Calculated properties

Compound & Symmetry & Case & Method & Remark & Result & experimental value \\
\hline
SrCa(O2)2 & No. 5 & - & r2SCANh & without LO-TO splitting & maximum zone-center phonon frequency (no LO-TO splitting) 923 cm^-1 & - \\
Ca5Si3 & No. 140 & - & r2SCAN meta-GGA & - & formation energy -0.56 eV per atom & formation enthalpy = -442 kJ/mol (give or take 0.036, at 298 K, from vapour pressures by Knudsen effusion) \\
BaCuScTe3 & No. 63 & - & r2SCAN with the gap of HSE06, with independent particles & - & highest principal refractive index n_max (1310 nm) 3.15 & - \\
Cu3Mo2O8(OH)2 & P-1 & - & r2SCAN+U & - & atomic volume 12.2 Å^3/atom & volume = 12.19 Å³/atom (296 K, diffraction) \\
Cs2AgBiCl6 double perovskite & Fm-3m & (111) surface & r2SCAN+rVV10 & may be polar & specific surface energy 0.45 J m⁻² & - \\
ZrSnO4 & No. 13 & - & PBE0 & without LO-TO splitting & maximum zone-center phonon frequency (no LO-TO splitting) 763 cm^-1 & - \\
HfNiAu & No. 107 & - & r2SCAN meta-GGA & - & formation energy -0.55 eV per atom & - \\
BaY2S4 & No. 62 & - & r2SCAN meta-GGA & - & calculated min. direct gap 2.18 eV & - \\
Sr3Cd11 & No. 71 & - & r2SCAN meta-GGA & - & total magnetic moment per atom 0.00 μB per atom & - \\
Zr2Be2Hg & No. 127 & - & the bands' velocities (r2SCAN, with PBEsol's spin-orbit correction) & - & r²SCAN intraband plasma frequency with spin-orbit coupling correction, if any 1.83 eV & - \\
InSnS3(10-12) & No. 162 & - & r2SCAN+rVV10 & - & specific surface energy 0.22 J m⁻² & - \\
La3AsO(1 1 1) & No. 221 & - & r2SCAN+rVV10 & - & specific surface energy 0.89 J m⁻² & - \\
monoclinic Gd2Mo3O12 & - & - & r2SCAN+U & - & bulk modulus K 74 GPa & - \\
Bi4Ta2O11 & No. 2 & - & r2SCAN+rVV10 & - & atomic volume 14.3 Å^3/atom & - \\
LiMgPtGe & No. 216 & - & r2SCAN meta-GGA & - & total magnetic moment per atom 0.00 μB per atom & - \\
RbLaTa2O7 & No. 123 & - & HSE06 hybrid DFT & - & calculated min. direct gap 4.06 eV & - \\
monoclinic Y2MoO6 & - & - & r2SCAN+U & - & calculated min. direct gap 2.48 eV & - \\
SrGd2Se4 & No. 122 & - & HSE06 hybrid DFT & - & phonon MFP at 50% of cumulative κL at room temperature from the HSE06 Boltzmann transport equation 6.8 nm; Γ_4ph/Γ_total of heat-carrying modes (300 K, BTE, HSE06) 8.8 % & - \\
Sc3SbTe3(1 0 0) & No. 221 & - & r2SCAN+rVV10 & - & specific surface energy 0.56 J m⁻² & - \\
Mg2In2TeS4(0001) & No. 164 & - & r2SCAN+rVV10 & - & specific surface energy 0.14 J m⁻² & - \\
double perovskite Ca2FeWO6 & P21/c & - & r2SCAN+U with the gap of HSE06, with independent particles & - & optical constant k of the film at 365 nm 0.05; film RI at 365 nm 2.46 & - \\
GdMoO5 & No. 14 & - & r2SCAN meta-GGA & - & density ρ 5.32 g/cc; formation energy with respect to competing phases 53 meV/atom; cohesive energy of the solid 6.01 eV per atom & - \\
Li2PbGeO4 & I-42m & - & r2SCAN meta-GGA & - & r2SCAN Boltzmann-transport lattice thermal conductivity κl along the best-conducting direction at room temperature 2.71 W m-1 K-1 & - \\
NbW2Mo8 & No. 12 & - & r2SCAN, with independent particles & - & optical constant k of the film at 193 nm 3.30; film RI at 193 nm 1.04; absorber thickness for OD = 3 at λ = 193 nm 33 nm & - \\
Lu2ZrO5 & No. 12 & - & r2SCAN meta-GGA & - & density ρ 8.21 g/cc; formation energy with respect to competing phases 91 meV/atom; cohesive energy of the solid 7.31 eV per atom & - \\
Zn5O2(AsO4)2 & No. 2 & - & r2SCAN+U & - & density ρ 5.25 g/cc; formation energy with respect to competing phases 38 meV/atom & - \\
chalcopyrite CdSiAs2 & - & - & r2SCANh, of the electrons alone, at long wavelengths & - & Δn 0.020; optical index n 3.243 & - \\
PrRh3B & Pm-3m & - & r2SCAN meta-GGA & - & atomic volume 15.3 Å^3/atom & volume = 14.92 Å³/atom (diffraction) \\
Ti2AlC MAX phase & No. 194 & - & r2SCAN meta-GGA & - & modulus of elasticity in shear 124 GPa; Young's modulus (Y) 290 GPa & shear modulus = 118 GPa (polycrystal, ultrasonic speeds of sound), Young's modulus = 277.6 GPa (polycrystal, 298 K, resonant ultrasound spectroscopy) \\
ilmenite-type LiNbO3 & R-3 & - & r2SCAN+rVV10 & - & r2SCAN Boltzmann-transport lattice thermal conductivity κl along the best-conducting direction at room temperature 3.97 W m-1 K-1 & - \\
Ni7Si3 & No. 12 & - & r2SCAN meta-GGA & - & modulus of elasticity in shear 77 GPa; Young's modulus (Y) 206 GPa & - \\
RbHfTe2 & No. 166 & no spin & r2SCAN meta-GGA & - & atomic volume 32.5 Å^3/atom & - \\